DFT results

According to LDA, ordered W0.5Mo0.5Ru3 (P-6m2, hexagonal) (+3% (0001) biaxial strain, out-of-plane dimension fixed) has an electronic density of states near the Fermi level (within about 0.2 eV) of 1.062 states/eV per atom.
At the LDA level, cesium fluorosilicate (Fm-3m, cubic) (-1% uniaxial strain parallel to [111]) shows a V/N of 17.7 Å³ per atom. Measurements on unstrained Cs2SiF6 (Fm-3m) find a volume of 19.52 Å³/atom (diffraction).
According to PBEsol, rock-salt TiN (Fm-3m) (+1.5% biaxial strain in the (001) plane, other dimensions held) (remark: without LO-TO splitting) has a top zone-centre optical mode of 531 cm⁻¹.
According to r²SCAN, nickel (Fm-3m, cubic) has an electronic density of states near the Fermi level (within about 0.2 eV) of 1.285 states/eV per atom, an average electron speed at the Fermi level of 3.425 10⁵ m/s, an electron spin polarization in an energy window around E_F of -77.56 % and a maximum local spin moment of 0.720 μB. Experimentally, it has an ordered moment of 0.62 μB (for Ni, neutron scattering).
According to PBE, alpha-Sn (Fd-3m) has a D_calc of 5.398 g/cm3, a nearest-neighbor distance averaged over all atoms of 2.873 Å, an a-axis lattice constant of 6.635 Å and a ⟨d⟩ from the Sn site to its 4 NNs of 2.873 Å. When it is measured, the density is 5.75 g/cm³ (gray tin) and a = 6.491 Å (α, diamond, 298 K).
At the LDA level, NiCu5 (C2/m, monoclinic) shows a V/N of 10.9 Å³ per atom.
At the LDA level, Ga4Al2N3As3 (P3m1) (-2% biaxial strain in the (0001) plane) shows an electronic density of states near the Fermi level (within about 0.4 eV) of 0.113 states/eV per atom, a total energy per atom referenced to zero strain of 7.800 meV per atom and an average in-plane stress (tensile positive) of -3.857 GPa.
At the r2SCAN+rVV10 level, cobalt tetraphosphide (Immm, orthorhombic) (remark: doubtful: it includes the strain energy of another functional's geometry) shows a formation energy of 0.14 eV atom⁻¹.
At the PBE+U level, Sr2RuFeO6 (I4/mmm, tetragonal) shows a magnetic moment per atom of 0.00 μB/atom.
At the PBE+D3(BJ) level, ordered MoSe1.5Te0.5 (P3m1, trigonal) (-0.5% (0001) biaxial strain) (remark: without LO-TO splitting) shows a top zone-centre optical mode of 344 cm⁻¹.
According to LDA, TiNbCu4 (F-43m, cubic) (+3% (001) biaxial strain, out-of-plane dimension fixed) has an electronic density of states near the Fermi level (within about 0.2 eV) of 1.778 states/eV per atom, a total energy per atom referenced to zero strain of 25.93 meV per atom and an average in-plane stress (tensile positive) of 10.26 GPa.
According to SevenNet-l3i5 (machine-learned potential), TiTaNbN3 (I4mm) has an elastic stiffness c44 of 48.54 GPa, a ν_H of 0.382, a polycrystalline longitudinal sound velocity of 6.565 km/s, a polycrystalline shear wave velocity of 2.868 km/s and a Debye temperature (elastic) of 440.4 K. When TiTaNbN3 (alloy, Fm-3m) is measured, the Debye temperature is 673 K (calorimetric, T^3 term of low-temperature heat capacity).
According to PBE, Pt2Ge (Pnma, orthorhombic) has a calculated band gap of 0.00 eV.
At the PBE+U level, Mn6AgCu2O12 (P-3, trigonal) shows a formation energy of -1.58 eV atom⁻¹.
According to PET-OMat-S (machine-learned potential), ZrWB4 (P-6m2) has a min. optical phonon freq. at Γ (imag. as negative) of 91.82 cm⁻¹.
At the PBE level, Al2NP (P-6m2, hexagonal) shows a directionally averaged hole effective mass (harmonic mean) of 1.197 m_e.
At the PET-OMat-S+D3(BJ) (machine-learned potential) level, Zr3Ge3Si6N16 (P1, triclinic) (remark: without LO-TO splitting) shows a top zone-centre optical mode of 992 cm⁻¹.
At the PET-OMat-S (machine-learned potential) level, NiCu7In4 (P-3m1, trigonal) (P = 12 GPa) shows a V/N of 13.7 Å³ per atom.
According to PBEsol, zinc blende cadmium sulphide (-1.5% (110) biaxial strain) (remark: doubtful) has a static dielectric constant of 9.7. Experiment gives unstrained CdS (P63mc) a static permittivity of 9.53 (300 K, for longitudinal acoustic mode).
According to PBEsol, ordered W0.4Mo0.6N (P-6m2, hexagonal) (+0.8% (0001) biaxial strain) has an average in-plane stress (tensile positive) of 5.243 GPa.
According to PBE, Ba2TiSnO6 (Pmm2) (-0.8% uniaxial strain along [001]) has a V/N of 13.9 Å³ per atom.
According to PBE+D3(BJ), Sb4Se3Te3 (Pm) has a formation energy of -0.16 eV atom⁻¹.
According to optB88-vdW, CSi9 (Cm, monoclinic) (remark: doubtful: it includes the strain energy of another functional's geometry) has a formation energy of 0.11 eV atom⁻¹.
At the PBE level, molybdenum mononitride (P6_3/mmc, hexagonal) (+1% (0001) biaxial strain) shows an ε_⊥ (normal to the (0001) plane) of -0.503 %.
According to PBEsol, InGaN2 (P63mc) (at 2 GPa) has a V/N of 12.4 Å³ per atom.
At the GW (G0W0 from PBE) level, ZnCdC2O6 (R-3) shows a calculated band gap of 5.46 eV.
At the LDA level, MoReTe4 (P-6m2, hexagonal) (P = 4 GPa) shows an electronic density of states near the Fermi level (within about 0.2 eV) of 0.622 states/eV per atom.
At the PBE level, La3Si2N3O4 (Immm) (+2.25% biaxial strain in the (001) plane) shows a longest Si–neighbour distance in the first coordination sphere of 1.917 Å and an ε_⊥ (normal to the (001) plane) of -2.760 %.
At the PET-MAD-S 1.6 (machine-learned potential) level, ordered Ge0.3Si0.7 (Cm, monoclinic) (+2% (100) biaxial strain) shows a V/N of 21.5 Å³ per atom.
According to LDA, SiCO4 (P2_1, monoclinic) (+0.8% (010) biaxial strain) has a V/N of 10.1 Å³ per atom.
At the LDA level, Sr2ZrPbO6 (P4/mmm, tetragonal) shows a G_Hill of 79.80 GPa, an E_VRH of 205.0 GPa, an elastic stiffness c11 of 261.8 GPa, an elastic stiffness c12 of 136.8 GPa and an elastic stiffness c13 of 78.52 GPa.
At the vdW-DF-C09 level, Ge2V2Te5 (P-3m1, trigonal) (ordering with P-3m1 symmetry, 29% of pairs unlike) shows a magnetic moment per atom of 0.45 μB/atom.